Bi3NbO7 (C2221) was studied in GW (G0W0@r²SCAN), where its theoretical smallest direct gap equals 3.037 eV.

Within DSH, BaZrTi2O7 (C2, no. 5) is found to have a theoretical smallest direct gap of 6.963 eV.

Within mTASK, AuPF6 (C2/c, no. 15) is found to have a theoretical smallest direct gap of 4.112 eV.

Zn4SSe3 (Pmn21, no. 31) was studied in LDA, where its theoretical smallest direct gap equals 1.630 eV.

Cu2ZnGeS2Te2 (C2, no. 5) was studied in HSEsol+SOC, where its theoretical smallest direct gap equals 0.947 eV.

Within LAK, Al4NPAs2 (P3m1, no. 156) (at 2 GPa) is found to have a theoretical smallest direct gap of 0.534 eV.

Ca2HfTiO6 (I4/m, no. 87) (+0.8% uniaxial strain along [100]) was studied in GW (G0W0@r²SCAN), where its theoretical smallest direct gap equals 4.871 eV.

InGa2BP4 (R3m) (on the lattice of InGa2BAs4) was studied in mBEEF, where its theoretical smallest direct gap equals 0.450 eV.

Within vdW-DF3-opt2, rhombohedral selenium (R-3, no. 148) (at 3 GPa) is found to have a theoretical smallest direct gap of 0.726 eV. In experiments on Se (P3221) at ambient pressure, the smallest direct gap is 1.95 eV (at an unstated temperature).

Within DSH, gallium(II) sulfide (GaS) (Cmcm, no. 63) is found to have a theoretical smallest direct gap of 3.081 eV. Experimentally, GaS (P63/mmc) has a smallest direct gap of 2.79 eV (powder, diffuse reflectance).

LaAgSeSO8 (P3m1, no. 156) (+2.4% biaxial strain in the (0001) plane, other dimensions held) was studied in PBEsol, where its theoretical smallest direct gap equals 2.572 eV.

Within HSE06, Cd2LuSbO6 (C2/m, no. 12) is found to have a theoretical smallest direct gap of 3.195 eV and a median energy of the optical transitions of 10.06 eV.